[r2SCAN] Sc2RuAg3 (P4/mmm, No. 123): calculated band gap = 0.00 eV
[HSE06] NaTl2NbTe4 (I-42m): calculated band gap = 1.52 eV
[HSE06] Li2AuP (C2/c, No. 15): calculated band gap = 0.35 eV
[HSE06] orthorhombic TlBr: calculated band gap = 2.74 eV [experiment: TlBr (CsCl type, Pm-3m): band gap 2.68 eV (indirect)]
[DD-r²SCANH with spin-orbit coupling] TlCuHfS3 (Cmcm, No. 63): calculated band gap = 1.75 eV
[HSE06] In2Te5(I) (Cc): calculated band gap = 1.36 eV
[DD-RSH-CAM with spin-orbit coupling] HgAlS2 (P21/c, No. 14): calculated band gap = 3.31 eV
[HSE06] LiBaAs (P-6m2, No. 187): calculated band gap = 1.22 eV
[HSE06] K3NbS4 (I-43m): calculated band gap = 3.12 eV
[HSE06] Tm2GeI2 (R-3m, No. 166) (remark: 4f levels left out): calculated band gap = 0.46 eV
[r²SCAN+D3] Na2BeH4 (Fddd, No. 70): calculated band gap = 5.44 eV
[r²SCAN+rVV10] Li4Sr3Ge2Sb2 (Immm, No. 71): calculated band gap = 0.14 eV
[HSE06] Li3YBi2 (P-3m1, No. 164): calculated band gap = 0.06 eV
[DD-r²SCANH with spin-orbit coupling] Sr2PbWO6 (P21/c, No. 14): calculated band gap = 3.03 eV
[HSE06] KZnSb (P63/mmc, No. 194): calculated band gap = 1.33 eV
[r2SCAN] YbZnGa (P63/mmc): calculated band gap = 0.00 eV
[r²SCAN+rVV10] Hg3ZrTe2Br6 (P21/c, No. 14): calculated band gap = 2.49 eV
[r2SCAN] Zr2Nb3Al (P63/mmc, No. 194): calculated band gap = 0.00 eV
[PBEsol] Na2InPb (Pmmm, No. 47): calculated band gap = 0.00 eV
[HSE06] ScTi2S4Cl3 (P-3): calculated band gap = 0.67 eV
[HSE06] GeBrCl (Pnma, No. 62): calculated band gap = 3.48 eV
[DD-r²SCANH with spin-orbit coupling] Zn2NBr (I-42d, No. 122): calculated band gap = 3.48 eV [experiment: Zn2NBr (Pna21): band gap 3.28 eV]
[HSE06] Sn2SiO4 (Cmcm): calculated band gap = 1.86 eV
[r²SCAN+D3] (HF)3(NF3) (P21): calculated band gap = 7.73 eV
[r²SCAN+rVV10] RbFeSe2 (I-4m2, No. 119): calculated band gap = 0.54 eV
[HSE06] cubic RbBH4 (F-43m): calculated band gap = 7.31 eV
[HSE06] Sr2Mn2SbAsF2 (P4mm, No. 99): calculated band gap = 1.39 eV
[HSE06] Ba2HgAs2 (Cmc21, No. 36): calculated band gap = 0.64 eV
[HSE06] Ba3Hg2O5 (P-3m1): calculated band gap = 3.46 eV
[GW (G₀W₀@r²SCAN)] Mg3MoN4 (I-42m, No. 121): calculated band gap = 4.10 eV
[PBEsol] Hg3Tl (Pm-3m, No. 221): calculated band gap = 0.00 eV
[r²SCAN+rVV10] Rb3TaO4 (Pmn21, No. 31): calculated band gap = 3.75 eV